Computed values

According to DFT (PBE), Ti-site Zr in TaTiSi4 in C2 (1-in-5 replacement) (remark: doubtful: it includes the strain energy of another functional's geometry) has a ΔE_sub of -0.04 eV. According to PBE+D3(BJ), a (100) slab of GeSiO4 in Pmn2_1 (5.6 Å thin film) has an E_vac − E_CBM of 5.24 eV. At the PET-OMat-S+D3(BJ) (machine-learned potential) level, a sheet of MoWS2Te2 in Cm (layer count 2) shows a cleaving energy of 0.54 J/m². According to DFT (PBE), L12 LaPd3 in Pm-3m has a mean magnitude of the group velocity on the Fermi surface of 7.433 10⁵ m/s. At the DFT (PBEsol) level, the (010) surface of MoPAs in Cmc21 (17.3 Å film) shows an average DOS within approximately ±0.2 eV of the Fermi level of 0.311 states/eV per atom. According to PET-OMat-S (machine-learned potential), a (001) slab of Zr2N in P4_2/mnm (8.2 Å thin film) has a surface energy γ of 2.02 J/m². According to DFT (PBE), a (11-20) slab of Zn2MgS2Se in P3m1 (5.9 Å thin film) has an average nearest-neighbor distance of 2.349 Å, a slab thickness between the outermost nuclei of 4.580 Å and a smallest interatomic separation of 2.274 Å. According to HSE06@PBE, Pb-site Sn in PbLi2GeSe4 in I-4 (1-in-4 replacement) has a computed max. energy gap near E_F of 0.901 eV and a computed HOMO-LUMO energy gap ΔE_HL of 0.901 eV. According to DFT-LDA, the neutral N self-interstitial in Mo2NbCN2 in P3m1 (supercell of 24 atoms) has an average DOS within approximately ±0.4 eV of the Fermi level of 0.319 states/eV per atom. At the r²SCAN+SOC level, NiPtSi2 in Pmc2_1 shows an average DOS within approximately ±0.2 eV of the Fermi level of 0.231 states/eV per atom. At the DFT (r2SCAN) level, Sn-site vanadium in kesterite-type SnZnCu2S4 (1-in-4 replacement) shows a net spin magnetic moment per cell of 1.002 μ_B and a largest local magnetic moment (spin contribution) of 1.492 μ_B. In experiments on Au (Fm-3m), the mean surface energy is 1.37 J/m². According to SevenNet-l3i5 (machine-learned potential), a (111) slab of Au (7.1 Å thin film) has a surface energy γ of 0.75 J/m². According to DFT (PBEsol), C substituting for N (next to 6 In) in ScInN2 in R-3m (25% C) has a computed HOMO-LUMO energy gap ΔE_HL of 0.000 eV. According to DFT (r2SCAN), Hf2CN in P-3m1 has an average DOS within approximately ±0.4 eV of the Fermi level of 0.270 states/eV per atom. At the PBE+D3(BJ) level, a neutral Mo antisite on the W site (site 1 of 2) in MoW2NbSe8 in Pmm2 (supercell of 24 atoms) shows an average nearest-neighbor outward relaxation at the defect site of -0.002 Å and a maximum change in position of a host atom of 0.007 Å. According to DFT (PBEsol), a (001) slab of Pd2Pt3 in C2/m (13.1 Å thin film) (remark: doubtful) has an average DOS within approximately ±0.2 eV of the Fermi level of 1.735 states/eV per atom. When bulk Ta2O5 (Amm2) is measured, the band gap is 4.0 eV (powder, diffuse reflectance). According to PBE0@PBE, a (010) slab of Ta2O5 in Cmmm (19.5 Å thin film) has a computed smallest valence-to-conduction band gap at the same k-point of 4.502 eV. At the DFT (r2SCAN) level, a (001) film of TaB (~8 Å thick, outermost Ta replaced by W) shows a work function φ of 4.09 eV. According to DFT (PBEsol), IrRu3O8 in C2/m has a unit-cell parameter a of 8.933 Å, a b of 6.228 Å and a c lattice constant of 4.465 Å. According to SevenNet-l3i5 (machine-learned potential), WSeTe in P63mc (remark: doubtful: it includes the strain energy of another functional's geometry) has an enthalpy of formation of -0.30 eV/atom. At the DFT (PBE) level, a N substitutional in a sheet of C (1-in-32 replacement) (remark: doubtful) shows a net spin magnetic moment per cell of 0.500 μ_B and a largest local magnetic moment (spin contribution) of 0.054 μ_B. At the SevenNet-l3i5 (machine-learned potential) level, a neutral Si antisite on the Ge site in Sn2GeSiO8 in Cmm2 (48-atom supercell, referenced to the pure elements) shows a ΔE_f of -2.43 eV. At the PBE+D3(BJ) level, a neutral Se vacancy (next to 3 Ti) in SnTiSe4 in P-3m1 (supercell of 24 atoms) shows an average nearest-neighbor outward relaxation at the defect site of 0.283 Å and a maximum change in position of a host atom of 0.297 Å. At the MACE-MPA-0 (machine-learned potential) level, GaCr2C MAX phase shows an enthalpy of formation of -0.18 eV/atom. According to DFT (PBE), Ca-site Cu in MnCaLi3N3 in R-3 (1-in-4 replacement) has a unit-cell parameter a of 5.701 Å, a c lattice constant of 18.65 Å, an average of the 6 shortest interatomic distances from the doping site of 2.209 Å and a relative variation of the volume per atom of 0.113 %. According to DFT-LDA, SnTiCd2O6 in R3 has an effective mass of electrons of 0.34 m_0. At the DFT (r2SCAN) level, a (110) film of InSb (~11 Å thick, outermost Sb replaced by As) shows an E_vac − E_CBM of 4.06 eV. At the revPBE level, a neutral Sn antisite on the Ge site in zinc-blende SnGe (supercell size: 32 atoms, chemical potential limit: Sn-rich) shows a ΔE_f of 0.13 eV. According to DFT (r2SCAN), the (100) surface of Cu3Al4 in C2/m (4.4 Å film) has a work function φ of 4.42 eV. According to DFT (PBEsol), the (11-20) surface of CoAl2 in P-3m1 (5.5 Å film) has an average nearest-neighbor distance of 2.364 Å, a slab thickness between the outermost nuclei of 4.271 Å and a smallest interatomic separation of 2.315 Å. At the DFT-LDA level, a (11-20) slab of NiCoSi4 in R-3m (5.7 Å thin film) (remark: doubtful) shows an average DOS within approximately ±0.2 eV of the Fermi level of 0.557 states/eV per atom. According to PBE+D3(BJ), a sheet of NbSSe in P63mc (1 layer) has an electronic DOS g(E_F) of 0.967 states/eV per atom.